Computed values

We ran PBEsol+DMFT on VFe<sub>8</sub> in I4/mmm and found that its maximum long-time d-shell magnetic moment in the paramagnetic phase is 1.829 Bohr magnetons and its largest equal-time local magnetic moment of any d shell is 2.379 Bohr magnetons.
We ran SevenNet-0 (machine-learned potential) on a (100)-oriented surface of Ba<sub>2</sub>Ca<sub>2</sub>SbBiS in I4mm (t<sub>film</sub> = 5.2 Å) and found that its surface formation energy is 0.3 J m-2.
We ran WC on titanium incorporated on the zirconium sublattice (Ti<sub>Zr</sub>) in Sr<sub>2</sub>ZrAlO<sub>6</sub> in Fm-3m (sublattice concentration 1/4) (remark: doubtful) and found that its total magnetization of the cell is 0.002 Bohr magnetons.
We ran HSE06 on Li substituting for Ga (9-fold site) in LaPt6Ga4 in P-6m2 (1 in 12) and found that its substitution energy is 0.6 eV.
We ran MACE-MPA-0 (machine-learned potential) on MgCdTe2 in I-42d and found that its volume per atom is 36 Å3/atom.
We ran HSE06 on a neutral Ge vacancy (site 3 of 6) in Ge6STe5 in Pm (24-atom cell) and found that its calculated HOMO-LUMO gap is 0.000 eV.
We ran PBEsol on Tl2HfSe3 in P21/m and found that its volume per atom is 27 Å3/atom. In experiments on it, the volume is 27.78 Å³/atom (296 K, diffraction).
When a (10-11)-oriented surface of SrAg<sub>2</sub>Te<sub>2</sub> in P-3m1 (t<sub>film</sub> = 14.2 Å) is calculated with HSE06, the surface formation energy is 0.2 J m-2.
When a (110)-oriented surface of Ba<sub>3</sub>LaAg<sub>4</sub> in P4/mmm (t<sub>film</sub> = 13.9 Å) is calculated with MACE-MPA-0 (machine-learned potential), the surface formation energy is 0.4 J m-2.
We ran SevenNet-l3i5 (machine-learned potential) on Fe3Ir in R-3m and found that its B<sub>0</sub> is 236 GPa.
We ran r²SCAN+SOC on a (100)-oriented surface of SrPtGa<sub>3</sub> in Cmcm (t<sub>film</sub> = 6.3 Å) and found that its DOS near E<sub>F</sub> (about ±0.2 eV) is 0.450 states/eV per atom.
When a neutral barium-on-magnesium antisite defect (Ba<sub>Mg</sub>) in BaMgGa<sub>3</sub> in I-4m2 (periodic cell with 25 atoms) is calculated with r2SCAN, the DOS near E<sub>F</sub> (about ±0.4 eV) is 0.366 states/eV per atom.
We ran r²SCAN+D4 on a sheet of LuOBr in R-3m (2 layers) and found that its calculated smallest valence-to-conduction band gap at the same k-point is 4.508 eV.
When Sc substituting for Sn in Cd2SnO4 in Pbam (1 in 4) is calculated with LDA, the total magnetization of the cell is 0.968 Bohr magnetons and the highest spin moment of any atom is 0.100 Bohr magnetons.
We ran vdW-DF2 on a (110)-oriented slab of MnPd<sub>4</sub>Cu<sub>4</sub> (with a thickness of about 11 Å, orientation given in the ordered crystal's own axes) and found that its electron work function is 5.3 eV.
We ran r2SCAN on CdHgZn<sub>2</sub>Te<sub>4</sub> in Pm and found that its calculated bandgap energy is 0.9 eV.